{"compound": "Li2ZnTiH8", "space_group": "P-1", "system": "at 10 GPa", "method": "AM05", "theoretical band gap [eV]": 0.00}
{"compound": "Mg3H4O5", "space_group": "P-3m1, #164", "method": "PBE0", "theoretical band gap [eV]": 6.53}
{"compound": "BAlN2", "space_group": "P3m1, #156", "method": "HSE06@PBE", "theoretical band gap [eV]": 5.53}
{"compound": "MnFe2Ir4Ni5", "space_group": "Pmmm, #47", "method": "PET-OMat-S (machine-learned potential)", "energy of formation [eV per atom]": -0.09}
{"compound": "La2NiSiO6", "space_group": "P4/mmm, #123", "method": "PBEsol", "remark": "not the ground state", "net moment [μB per atom]": 0.05}
{"compound": "CuI2 (copper diiodide)", "space_group": "P4/mmm, #123", "method": "LDA", "mean Fermi velocity [10⁵ m/s]": 6.435, "elastic constant C11 [GPa]": 103.8, "elastic constant C12 [GPa]": 39.31, "elastic constant C13 [GPa]": 1.82, "elastic constant C33 [GPa]": 12.13, "elastic constant C44 [GPa]": -1.70}
{"compound": "W2Mo2Se5Te3", "space_group": "P3m1, #156", "method": "HSE06@PBE", "theoretical smallest direct gap [eV]": 1.638}
{"compound": "wurtzite GaAs", "space_group": "P63mc", "system": "-3% biaxial strain in the (0001) plane", "method": "GFN1-xTB (tight binding)", "volume [Å³ per atom]": 23.0, "experimental value": "unstrained GaAs (F-43m): volume 22.59 Å³/atom (diffraction)"}
{"compound": "3R-moly disulfide", "method": "HSE06@PBE", "theoretical band gap [eV]": 1.26}
{"compound": "LaZr3Si4", "space_group": "Pm, #6", "method": "PET-MAD-S 1.6 (machine-learned potential)", "shear modulus (Hill average) [GPa]": 69.72, "Young's modulus (Hill average) [GPa]": 172.0, "Poisson's ratio (Hill average)": 0.234, "longitudinal speed of sound in a polycrystal [km/s]": 5.992, "transverse speed of sound in a polycrystal [km/s]": 3.532, "elastic Debye temperature [K]": 433.0}
{"compound": "Ba3HfSn2O9", "space_group": "P4/mmm, #123", "method": "LAK", "theoretical band gap [eV]": 2.60}
{"compound": "GaB2N2P", "space_group": "P3m1, #156", "method": "PBEsol", "volume [Å³ per atom]": 9.7}